First-principles data

Rb2CrMnF10 in Pmc21 was studied in r²SCAN, where its net magnetic moment equals 0.0 μB per atom.
Ba2AlTaO6 in #123 was studied in PBE, where its calculated band gap equals 1.0 eV.
Within PBEsol, a 2D slab of BiSbS3 (remark: doubtful) is found to have an ionization potential of 6.2 eV.
Within vdW-DF-cx, MgPbO2 in #99 is found to have a volume of 16 Å³ per atom.
Within revTPSS, HfSn2SiO8 in Cmmm (+3% biaxial strain in the (001) plane, other dimensions held) is found to have a hole mass (harmonic mean over directions) of 1.929 m_e, an energy relative to the unstrained cell of 23.50 meV/atom and a mean in-plane stress, positive in tension of 11.26 GPa.
InAlO3 in R3c was studied in PBE, where its volume equals 11 Å³ per atom.
Within PET-OMat-S (machine-learned potential), TaNbP2 in #44 is found to have a bulk modulus of 197 GPa.
Within PET-OMAD-S (machine-learned potential), diamond cubic Si in Fd-3m (at 1.5 GPa) is found to have a longitudinal speed of sound in a polycrystal of 8.280 km/s, a transverse speed of sound in a polycrystal of 4.635 km/s and an elastic Debye temperature of 568.4 K. When Si (Fd-3m) at ambient pressure is measured, the longitudinal speed of sound is 8430 m/s, the transverse speed of sound is 5420 m/s (average value) and the Debye temperature is 658 K (value at 0 K).
Within LDA, MoWS4 in #187 (ε_biax = -1% in the (0001) plane) is found to have a calculated band gap of 0.8 eV. In the lab, unstrained MoWS4 (alloy, P63/mmc) shows a band gap of 1.4 eV (photoluminescence at ambient conditions).
TlIn3As4 in P3m1 was studied in SevenNet-0 (machine-learned potential) (remark: without LO-TO splitting), where its highest zone-center phonon frequency equals 197 cm⁻¹.
Within vdW-DF2, ZrNBr in Pmmn (on the lattice of ZrNI) is found to have a mean electron effective mass of 0.50 electron masses.
Within PBEsol, BaSeO4 in #216 is found to have a formation energy of -1.5 eV per atom. In the lab, BaSeO4 (Pnma) shows a formation enthalpy of -280 kcal/mol (298 K).
InGaSb2 in P3m1 was studied in PET-MAD-S 1.6 (machine-learned potential), where its bulk modulus equals 44 GPa.
Ti3W3Al2C4 in #164 (ε_biax = -2.25% in the (10-10) plane) was studied in PBE, where its lattice constant c equals 18.32 Å, its density equals 9.185 g/cm³, its mean distance to the nearest neighbour equals 2.205 Å, its shortest distance from Al to its first shell of neighbours equals 2.742 Å, its longest distance from Al to its first shell of neighbours equals 3.043 Å and its strain normal to the (10-10) plane equals 1.437 %.
SnSiO4 in #65 (ε_biax = +1.5% in the (001) plane) was studied in rigid-ion Morse (force field), where its energy relative to the unstrained cell equals 6.662 meV/atom and its mean in-plane stress, positive in tension equals 6.908 GPa.
MgCdGa4O8 in #216 was studied in PBE (remark: without LO-TO splitting), where its highest zone-center phonon frequency equals 708 cm⁻¹.
Within PBE, YGaN2 in #166 is found to have a density of 6.346 g/cm³, a mean distance to the nearest neighbour of 2.276 Å, a lattice constant a of 3.313 Å, a lattice constant c of 15.42 Å and a mean distance from the Y site to its 6 nearest neighbours of 2.366 Å.
CdTeMoO6 in #113 (ε_biax = -4.5% in the (001) plane) was studied in HSE06@PBE, where its calculated smallest direct gap equals 4.428 eV. In the lab, unstrained CdTeMoO6 (tetragonal, P-421m) shows a band gap of 3.59 eV.
Within LDA, NbWMo2S8 in P3m1 (remark: doubtful: it includes the strain energy of another functional's geometry) is found to have a formation energy of -1.1 eV per atom.
Hf5C2N3 in #139 ([001] axis strained uniaxially by +2.4%) was studied in PBEsol, where its lattice constant a equals 3.197 Å, its lattice constant c equals 23.27 Å, its density equals 13.39 g/cm³, its mean distance to the nearest neighbour equals 2.261 Å, its shortest distance from C to its first shell of neighbours equals 2.261 Å and its longest distance from C to its first shell of neighbours equals 2.350 Å.
Within rev-vdW-DF2, Cu2SeBr2 in #47 (pressure: 4 GPa) (remark: doubtful: it relaxed to a cell whose proportions differ from the given one's by over 8%) is found to have a calculated band gap of 0.0 eV.
KLaTi2O6 in Amm2 was studied in PW91, where its calculated smallest direct gap equals 2.122 eV.
B2 WMo in #221 was studied in SCAN, where its density of states within about 0.2 eV of the Fermi level equals 0.434 states/eV per atom and its mean Fermi velocity equals 6.915 10⁵ m/s.
RuCoNiSi6 in #156 was studied in SevenNet-l3i5 (machine-learned potential) (remark: without LO-TO splitting), where its highest zone-center phonon frequency equals 406 cm⁻¹.
ZrCl4 in #13 ([010] axis strained uniaxially by -4.5%) was studied in rev-vdW-DF2, where its calculated band gap equals 3.4 eV.
CdPbAs2 in P-4m2 (at 2 GPa) was studied in PBE (remark: without LO-TO splitting), where its highest zone-center phonon frequency equals 198 cm⁻¹.
SiGeS4 in #4 was studied in PBE, where its mean distance from the S site to its 2 nearest neighbours equals 2.209 Å.
Within PET-OMat-S (machine-learned potential), Heusler MnNi2Ge in Fm-3m (-1.5% uniaxial strain along [001]) is found to have an energy relative to the unstrained cell of -0.145 meV/atom and a uniaxial stress, positive in tension of 0.226 GPa.
Within LDA, Si6GeSn5 in #8 ([010]–[001] shear strain: +6.75%) (remark: doubtful: so small a gap may close between the k-points) is found to have a calculated band gap of 0.1 eV.
HgZn3S4 in #156 (ε_biax = +0.75% in the (0001) plane) was studied in PW91, where its calculated smallest direct gap equals 0.785 eV.
In4Ga2As3Sb3 in #5 was studied in PET-OMAD-S+D3(BJ) (machine-learned potential), where its formation energy equals -0.1 eV per atom.
TiPdGe in #189 ([11-20] axis strained uniaxially by -2%) was studied in CHGNet 0.3.0 (machine-learned potential), where its energy relative to the unstrained cell equals 1.116 meV/atom and its uniaxial stress, positive in tension equals -1.224 GPa.